Formula & Symmetry & Case & Method & Remark & Result & measured \\
\hline
orthorhombic BaAgAuTe$_{2}$ & Cmme, #67 & - & r2SCAN meta-GGA & - & calculated minimum direct energy gap 1.095 eV & - \\
tetragonal Sc$_{3}$Au$_{2}$Zn & P4/mmm, #123 & - & MACE-MPA-0 (machine-learned potential) & - & G$_{H}$ 40.11 GPa; Hill-averaged Young's modulus 102.5 GPa; elastic stiffness c11 113.7 GPa; elastic stiffness c12 60.28 GPa; elastic stiffness c13 57.75 GPa; elastic stiffness c33 113.8 GPa & - \\
orthorhombic NiSn & Cmcm, #63 & - & optB88-vdW & - & density of states within about 0.2 eV of the Fermi energy 0.474 states/eV per atom; average electron speed at the Fermi level 6.392 10⁵ m/s & - \\
CaPbHf2O6 & Imm2 & - & DFT (PBEsol) & without LO-TO splitting & highest optical phonon frequency at Γ 794 cm-1 & - \\
Mg3Y3Zn2Al & P-62m & - & DFT (PBEsol) & - & bulk elastic modulus 59 GPa & - \\
trigonal Cs$_{3}$KMoWO$_{8}$ & P3m1, #156 & - & HSE06 hybrid DFT & without LO-TO splitting & highest optical phonon frequency at Γ 966 cm-1 & - \\
trigonal Ga$_{6}$N$_{2}$P$_{3}$As & P3m1, #156 & biaxially strained by +3% in the (0001) plane, cell otherwise fixed & DFT (PBEsol) & - & frequency of the lowest Γ-point optical mode (negative values denote imaginary frequencies) 44.57 cm-1 & - \\
orthorhombic YScO$_{3}$ & Imma, #74 & external pressure of 10 GPa & vdW-DF3-opt1 & - & calculated band-gap energy 3.81 eV & YScO3 (amorphous): band gap 6.0 eV (film) \\
cubic Hf$_{2}$NbPt & Fm-3m, #225 & - & DFT (PBEsol) & - & atomic volume 17.9 Å³/atom & - \\
Al₂SeSTe & Cc & - & r2SCAN meta-GGA & - & frequency of the lowest Γ-point optical mode (negative values denote imaginary frequencies) 54.34 cm-1 & - \\
BiSbTe2Br2 & Pm & - & rVV10 & - & CBM effective mass 0.18 m_e & - \\
trigonal RbRhTe$_{2}$ & P-3m1, #164 & - & LAK & - & CBM effective mass 0.30 m_e & - \\
triclinic LiOsCl$_{6}$ & P-1, #2 & - & DFT-LDA & - & net spin moment 0.00 μ_B/atom & - \\
rhombohedral Cd$_{2}$Mg$_{5}$Te$_{7}$ & R3m, #160 & - & HSE06 hybrid DFT & - & calculated minimum direct energy gap 2.436 eV & - \\
tetragonal GaAl$_{4}$As$_{2}$Sb$_{3}$ & I-4m2, #119 & - & r2SCAN meta-GGA & - & a-axis lattice constant 4.239 Å; c 29.79 Å; mass density 4.298 g/cm3; average distance from each atom to its closest neighbor 2.577 Å & - \\
orthorhombic ordered Rb$_{0.5}$Li$_{0.5}$Br & Immm, #71 & - & HSE06 hybrid DFT & - & calculated minimum direct energy gap 5.412 eV & - \\
tetragonal TiPt$_{2}$Ag & I4/mmm, #139 & - & BEEF-vdW & - & ρλ figure of merit for basal-plane transport 17.29 10⁻¹⁶ Ω m²; (ρλ)_c 9.090 10⁻¹⁶ Ω m² & - \\
triclinic Li$_{2}$ZnSnS$_{3}$Se & P1, #1 & - & AM05 & - & directionally averaged hole effective mass (harmonic mean) 0.556 m_e & - \\
tetragonal HfTiSi & P4/nmm, #129 & +1.6% strain applied along the [110] axis & r2SCAN meta-GGA & - & mean strain normal to the load axis -0.321 % & - \\
tetragonal LaPdGe$_{2}$Si & I4mm, #107 & - & PET-MAD-S 1.6 (machine-learned potential) & without LO-TO splitting & highest optical phonon frequency at Γ 325 cm-1 & - \\
monoclinic Zn$_{2}$ZrTiN$_{4}$ & P2/m, #10 & - & r2SCAN meta-GGA & - & CBM effective mass 0.73 m_e & - \\
orthorhombic LaS$_{2}$ & Immm, #71 & - & DFT (PBEsol) & - & atomic volume 25.4 Å³/atom & LaS2 (Pnma): volume 22.93 Å³/atom (diffraction) \\
trigonal MgSnSe$_{2}$ & P-3m1, #164 & - & PET-OMAD-S (machine-learned potential) & - & atomic volume 23.7 Å³/atom & - \\
LuZr3N4 & Pm-3m & - & OFR2 & - & atomic volume 12.1 Å³/atom & - \\